Calculated properties

According to r2SCAN+U, orthorhombic Ca2CoO3 in Fddd has a density ρ of 4.22 g/cm³ and an E_compound − E_competing phases of 56 meV atom⁻¹.
At the r2SCAN+rVV10 level, ThP2O7 in C2/c shows a cell volume per atom of 17.6 Å³/atom.
According to derived from G0W0 from HSE06, monoclinic Rb2Cd2O3 in P2_1/c (start: HSE06) has a G₀W₀ quasiparticle gap opening relative to HSE06 of 0.74 eV.
At the PBE level, MnPt3Si in P4/nmm shows a largest local moment of 3.69 Bohr magnetons, a saturation magnetic polarisation Js of 0.00 T, an absolute DOS spin polarization at EF of 0.0 % and a ferromagnetic stabilization energy relative to the lowest competing magnetic order of -266 meV per magnetic atom.
At the r2SCAN level, orthorhombic UNpReB6 in Pbam shows a magnetic moment of 0.00 μB per atom.
At the r2SCAN+U level, rhombohedral Co3Al3Cr2O12 in R3 shows a theoretical lowest direct bandgap of 2.15 eV.
At the r2SCAN+U level, NiWO4 in P2/c shows a theoretical electronic band gap of 3.15 eV. In the lab, it shows an optical gap of 3.0 eV (from a Tauc plot that assumes an indirect gap, at room temperature, by optical absorption, on a platelet of compacted powder).
According to r2SCAN, triclinic TiP2Se3S3 in P-1 has a cell volume per atom of 25.3 Å³/atom.
According to r2SCAN, trigonal NiCu6Sn2 in P3m1 has a cell volume per atom of 13.5 Å³/atom.
According to r2SCAN, 2H-niobium disulphide (remark: the magnetic order is undecided) has a magnetic moment of 0.28 μB per atom.
At the HSE06 level, Li5ON in R3m shows a formation energy from the elements of -0.92 eV/atom.
At the r2SCAN level, rhombohedral Ba2Ag11Al6 in R-3m (without spin polarization) shows a formation energy from the elements of -0.17 eV/atom.
According to r2SCAN, NaHfReH6 in P3m1 has a theoretical electronic band gap of 1.61 eV.
According to r2SCAN, hexagonal WB3P5 in P6_3mc (without spin polarization) has a bulk modulus B of 165 GPa.
At the r2SCAN level, Ta5W5Ge2C8 in R3m shows a formation energy from the elements of -0.27 eV/atom.
At the QSGW with the vertex level, triclinic lithium chlorate in P1 shows an Eg (QSGW with vertex corrections) of 7.89 eV and an Eg^dir (QSGW + vertex) of 8.07 eV.